Calculated properties

Compound; Symmetry; Method; Mean atomic volume [Å³/atom]; experiment
Pd; Fm-3m; PET-OMat-S (machine-learned potential); 15.3; volume 14.75 Å³/atom (diffraction)
O6Sr2TiZr; #225; DFT-PBE; 13.4; -
AgPrScZn; #99; SevenNet-0 (machine-learned potential); 22.7; -
AlGaIn2P4; #25; PBE+D3; 23.2; -
InLiN4Nb2; #22; DFT-PBE; 11.0; -
bcc In; -; DFT-PBEsol; 25.5; In (I4/mmm): volume 25.49 Å³/atom (diffraction)
ILiOPb; #12; MACE-MPA-0 (machine-learned potential); 27.0; -
AsGa3PSb; #156; DFT-PBEsol; 23.7; -
scheelite-type BaO4W; -; MACE-MPA-0 (machine-learned potential); 17.6; -
ordered Sc0.6Al0.4N; #12; SevenNet-0+D3(BJ) (machine-learned potential); 10.2; -
CdSiAs2; R3m; MACE-MPA-0 (machine-learned potential); 26.2; -
ordered Mo0.5W0.5O3; #99; DFT-PBE; 14.4; -